{"formula": "YGaN2", "sg": "P3m1", "xc": "SevenNet-l3i5 (machine-learned potential)", "remark": "without LO-TO splitting", "highest-frequency Γ mode without LO–TO splitting [cm-1]": 596}
{"formula": "WAs2", "sg": "C2/m", "xc": "PBEsol", "remark": "without LO-TO splitting", "highest-frequency Γ mode without LO–TO splitting [cm-1]": 298}
{"formula": "wurtzite BP", "case": "at 3 gigapascals", "experimental value": "BP (zinc blende, F-43m) at ambient pressure: highest zone-centre phonon 794 cm⁻¹ (300 K, Raman scattering)", "xc": "PBEsol", "remark": "without LO-TO splitting", "highest-frequency Γ mode without LO–TO splitting [cm-1]": 821}
{"formula": "SnZnSe2", "sg": "No. 115", "xc": "LDA", "remark": "without LO-TO splitting", "highest-frequency Γ mode without LO–TO splitting [cm-1]": 193}
{"formula": "WTiC", "sg": "R3m", "xc": "SevenNet-l3i5 (machine-learned potential)", "remark": "without LO-TO splitting", "highest-frequency Γ mode without LO–TO splitting [cm-1]": 552}
{"formula": "tetragonal TlInSe2", "xc": "PBEsol", "remark": "without LO-TO splitting", "highest-frequency Γ mode without LO–TO splitting [cm-1]": 227}
{"formula": "AuIn2", "sg": "Fm-3m", "xc": "PBE", "remark": "without LO-TO splitting", "highest-frequency Γ mode without LO–TO splitting [cm-1]": 106}
{"formula": "YLiGe", "sg": "P63mc", "xc": "PET-OMat-S (machine-learned potential)", "remark": "without LO-TO splitting", "highest-frequency Γ mode without LO–TO splitting [cm-1]": 449}